{"compound": "HfMoS₂Te₂", "space_group": "P3m1, trigonal", "system": "(0001) plane strained biaxially by +1.6%, remaining dimensions unchanged", "method": "LDA", "density of states within about 0.2 eV of the Fermi energy [states/eV per atom]": 0.386}
{"compound": "Y2VPO8", "space_group": "I-4m2", "system": "-3% biaxial strain in the (001) plane", "method": "GLLB-SC", "calculated minimum direct energy gap [eV]": 4.938}
{"compound": "magnesium cadmium zinc oxide (Mg₂CdZnO₄)", "space_group": "Cm, monoclinic", "method": "PBE", "formation energy per atom [eV per atom]": -1.89}
{"compound": "C40 NbSi2", "space_group": "P6422", "system": "+1.5% uniaxial strain along [1-100]", "method": "PBEsol", "average strain perpendicular to the loading direction [%]": -0.227}
{"compound": "La2NiIn5Ga5", "space_group": "I-4m2", "method": "WC", "density of states within about 0.4 eV of the Fermi energy [states/eV per atom]": 0.381}
{"compound": "indium aluminum oxide (InAl₃O₆)", "space_group": "R32, rhombohedral", "system": "-1% isotropic strain within the (0001) plane", "method": "PBEsol", "a-axis length [Å]": 4.910, "length of lattice vector c [Å]": 26.96, "ρ_calc [g/cm3]": 5.165, "average nearest-neighbor distance [Å]": 1.883, "minimum first-shell distance around In [Å]": 2.069, "first-shell In bond distance (max.) [Å]": 2.228}
{"compound": "Ta-Mg compound TaMg", "space_group": "Pm3̄m, cubic", "method": "r2SCAN", "remark": "without LO-TO splitting", "highest-frequency Γ mode without LO–TO splitting [cm-1]": 304}
{"compound": "LiZnP", "space_group": "F-43m", "system": "+2% biaxial strain in the (001) plane", "observed": "unstrained LiZnP (F-43m): highest zone-centre phonon = 363 cm⁻¹ (Raman scattering)", "method": "PBE", "remark": "without LO-TO splitting", "highest-frequency Γ mode without LO–TO splitting [cm-1]": 353}
{"compound": "KLiS2", "space_group": "P3m1", "method": "SevenNet-0+D3(BJ) (machine-learned potential)", "lowest ω_opt(Γ) (< 0 if imaginary) [cm-1]": -92.84}
{"compound": "Sr2HfNbO6", "space_group": "P4/mmm", "method": "PBE", "elastic stiffness c33 [GPa]": 319.8, "elastic stiffness c44 [GPa]": 64.64}
{"compound": "CdIn₂GeO₆", "space_group": "P6̄m2, hexagonal", "system": "P = 16 GPa", "method": "PBE", "dilatation ΔV/V [%]": -10.72}
{"compound": "β-BeO", "system": "+1% isotropic strain within the (001) plane", "observed": "unstrained BeO (rutile, P42/mnm): density = 2.69 g/cm³ (high-temperature form, above about 2050 C); unstrained BeO (β, P42/mnm): a = 4.75, c = 2.74 Å", "method": "PBEsol", "a-axis length [Å]": 4.660, "length of lattice vector c [Å]": 2.677, "ρ_calc [g/cm3]": 2.857, "average nearest-neighbor distance [Å]": 1.622, "minimum first-shell distance around O [Å]": 1.622, "first-shell O bond distance (max.) [Å]": 1.683}
{"compound": "Hf₂Mo₂CN₃", "space_group": "P6̄m2, hexagonal", "method": "PET-OMat-S (machine-learned potential)", "volume per atom [A^3/atom]": 11.2}
{"compound": "CdB₂HfO₆", "space_group": "R3̄, rhombohedral", "method": "HSE06", "calculated energy band gap [eV]": 5.80}
{"compound": "α-Si3N4", "space_group": "P31c", "system": "-3.6% biaxial strain in the (0001) plane, other dimensions held", "observed": "unstrained Si3N4 (α, P31c): static permittivity = 7.68 (CVD, at 35 GHz, density 3.15 g/cm3)", "method": "PBEsol", "εs": 8.3}
{"compound": "rock-salt TiN", "space_group": "Fm3̄m, cubic", "system": "+2% isotropic strain within the (001) plane", "method": "LDA", "density of states within about 0.2 eV of the Fermi energy [states/eV per atom]": 0.416, "Fermi velocity averaged over the Fermi surface [10⁵ m/s]": 7.097, "elastic strain energy [meV atom⁻¹]": 16.22, "average in-plane stress (tensile positive) [GPa]": 13.89}
{"compound": "beta-TiCl₃", "space_group": "P6₃/mcm, hexagonal", "system": "lattice parameters set to ZrCl₃ values", "method": "PBE", "magnetization M [μB per atom]": 0.05}
{"compound": "KAgBrI", "space_group": "R3m, rhombohedral", "system": "P = 1.5 GPa", "method": "LDA", "volume per atom [A^3/atom]": 28.0}
{"compound": "NbSi₂C₃", "space_group": "P3m1, trigonal", "method": "RPBE", "remark": "doubtful: the average over energy may be far from the value at the Fermi level itself, and can even change the other way", "density of states within about 0.4 eV of the Fermi energy [states/eV per atom]": 0.304}
{"compound": "indium telluride (In₂Te₃)", "system": "atomically thin sheet, in-plane εxx = εyy = +1%", "method": "PBEsol+D3(BJ)", "vacuum work function [eV]": 5.23}
{"compound": "bcc W", "observed": "shear modulus = 150 GPa (soft), Young's modulus = 411 GPa (fiber), C11 = 501 GPa (bcc), C12 = 198 GPa (bcc, single crystal, 298 K)", "method": "SCAN", "density of states within about 0.2 eV of the Fermi energy [states/eV per atom]": 0.408, "Fermi velocity averaged over the Fermi surface [10⁵ m/s]": 9.035, "arithmetic mean of the Voigt and Reuss shear moduli [GPa]": 156.2, "Hill Young's modulus EH [GPa]": 406.5, "elastic stiffness c11 [GPa]": 590.5, "elastic stiffness c12 [GPa]": 216.6}
{"compound": "gallium aluminum oxide (GaAlO₃)", "space_group": "R3, rhombohedral", "method": "PBE", "formation energy per atom [eV per atom]": -2.40}
{"compound": "CaZrO3", "space_group": "P4mm", "observed": "CaZrO3 (orthorhombic perovskite, Pnma): refractive index = 2.06 (at 589 nm, greatest principal value)", "method": "PBEsol", "lowest ω_opt(Γ) (< 0 if imaginary) [cm-1]": 71.63, "average ε∞": 4.329, "long-wavelength index of refraction (isotropic average)": 2.081, "double refraction (ne − no)": -0.043}
{"compound": "CrNbN2", "space_group": "R-3m", "method": "PBEsol", "density of states within about 0.4 eV of the Fermi energy [states/eV per atom]": 0.511, "spin polarization near the Fermi level [%]": 1.52, "maximum local spin moment [Bohr magnetons]": 1.742, "total-energy difference E − E(ordered P4/mmm) [meV atom⁻¹]": 5.313}
{"compound": "indium gallium aluminum nitride (In₂Ga₂AlN₅)", "space_group": "C222, orthorhombic", "method": "PBE", "calculated energy band gap [eV]": 0.68}
{"compound": "BaFe₂PAs", "space_group": "I4mm, tetragonal", "method": "PW91", "calculated energy band gap [eV]": 0.00}
{"compound": "AuFeMn2O6", "space_group": "R3", "method": "PBE", "magnetization M [μB per atom]": 0.10}
{"compound": "rock-salt LiCl", "observed": "volume = 17.00 Å³/atom (diffraction)", "method": "PBE+D3", "volume per atom [A^3/atom]": 16.5}
{"compound": "Sr3Hf3Al16", "space_group": "C2/m", "system": "-3% biaxial strain in the (001) plane", "method": "PBE", "density of states within about 0.4 eV of the Fermi energy [states/eV per atom]": 0.369, "average in-plane stress (tensile positive) [GPa]": -4.338}
{"compound": "Tm-Ni-Tl compound Tm₃Ni₆Tl₂", "space_group": "Im3̄m, cubic", "method": "PBE", "formation energy per atom [eV per atom]": -0.28}
{"compound": "GePb2", "space_group": "I-4m2", "method": "PET-OMat-S (machine-learned potential)", "remark": "without LO-TO splitting", "highest-frequency Γ mode without LO–TO splitting [cm-1]": 164}
{"compound": "CuSiC", "space_group": "F4̄3m, cubic", "method": "LDA", "density of states within about 0.2 eV of the Fermi energy [states/eV per atom]": 0.475, "Fermi velocity averaged over the Fermi surface [10⁵ m/s]": 6.302}